| crystal | space group | system | measured | functional | remark | result |
|---|---|---|---|---|---|---|
| NiAl2 | I4/mmm | (211) surface, no spin | - | r2SCAN | - | surface energy 1.77 J/m2 |
| β-gallium monosulfide | No. 194 | - | formation enthalpy = -210 kJ/mol (298 K) | r2SCAN+rVV10 | - | formation energy -0.77 eV/atom |
| cristobalite-like germanium(IV) selenide | No. 122 | - | - | strained cells' stresses (r2SCAN+rVV10) | - | longitudinal modulus, as AMSET was given it 42 GPa |
| palladium(II) sulfite | No. 11 | - | - | r2SCAN+rVV10 | - | calculated band gap 1.07 eV |
| Nd6ErTe8 | Fm-3m | - | - | r2SCAN+rVV10 | - | density 6.80 g/cm³; energy above competing phases 4 meV/atom; states at Fermi level 0.47 per eV per atom |
| LaMg4O10B3 (11-1) surface | No. 8 | - | - | r2SCAN | may be polar | surface energy 1.03 J/m2 |
| TlPb2Se3 | Immm | - | - | G₀W₀@r2SCAN | - | narrowing of the bands at the Fermi level by G0W0 from r2SCAN -3 %; occupied bandwidth by G0W0 from r2SCAN 6.28 eV; quasiparticle weight Z at the Fermi level by G0W0 from r2SCAN 0.701 |
| Zn2GeSiN4 | P21 | - | - | AMSET without the carriers' screening of phonons (r2SCAN's bands fitted to HSE06's, with spin-orbit coupling) | - | share of polar phonons in the pure crystal's scattering of electrons at 600 K 95 %; ratio of the best axis's peak power factor with electrons at 600 K by AMSET to the worst axis's at that doping 1.0; peak power factor with electrons at 600 K by AMSET along the best axis 3.5 μW/(cm K²); conductivity with 10¹⁹ electrons per cm³ at 600 K by AMSET 79 S/cm; mobility with 10¹⁹ electrons per cm³ at 600 K by AMSET 49 cm²/(V s) |
| MoBa3N4 | No. 61 | - | - | r2SCAN | - | free path beyond which half of the heat is carried at 300 K by the Boltzmann equation in r2SCAN 34.9 nm; share of the heat-carrying phonons' scattering that is by four-phonon collisions at 300 K by the Boltzmann equation in r2SCAN 7.6 % |
| V2TiRb2O8 | No. 100 | - | - | r2SCAN, on the structure from r2SCAN | - | electronic permittivity in r2SCAN 3.19 |
| Ruddlesden-Popper Fe2Sr3O6 (100) surface | - | - | - | r2SCAN | - | surface energy 0.96 J/m2 |
| BiZn2VO6 | P-1 | - | - | r2SCAN | - | lattice thermal conductivity in its best direction at 300 K by the Boltzmann equation in r2SCAN 2.08 W/(m K) |